Simulation summary

| Crystal | Space group | Case | Method | Volume [Å³ per atom] | lab value |
|---|---|---|---|---|---|
| kesterite SnMgCu2S4 | - | biaxially strained by +3% in the (001) plane | PBE | 21.6 | - |
| ordered TiSi0.75Ge0.25 | Fmmm | uniaxial [001] strain of -1.2% | PBEsol | 14.4 | - |
| hcp Ru | P63/mmc | +0.75% biaxial strain in the (10-10) plane | EAM (force field) | 13.8 | unstrained Ru (P63/mmc): volume 13.55 Å³/atom (diffraction) |
| ordered Ta0.5Nb0.5C | P-6m2 | at p = 3 GPa | r2SCAN+rVV10 | 11.1 | - |
| ordered Al0.5Ga0.5P | R3m | - | PBE | 20.9 | - |
| TaBiBa2O6 | P4/mmm | at p = 8 GPa | LDA | 14.6 | - |
| PbSnSi6 | R3m | - | MACE-MPA-0 (machine-learned potential) | 24.3 | - |
| ordered Hf0.25Zr0.75O2 | Pmmm | - | PET-MAD-S 1.6 (machine-learned potential) | 10.9 | - |
| w-BN | P6_3mc | uniaxial [11-20] strain of -2% | non-SCC DFTB (tight binding) | 6.3 | unstrained BN (F-43m): volume 5.91 Å³/atom (diffraction) |
| PbAgLi2 | F-43m | - | r2SCAN | 18.7 | volume 18.61 Å³/atom (diffraction) |
| B6N5Sb | Cm | - | r2SCAN | 8.1 | - |
| L11 CuNi | R-3m | - | PBEsol | 10.7 | - |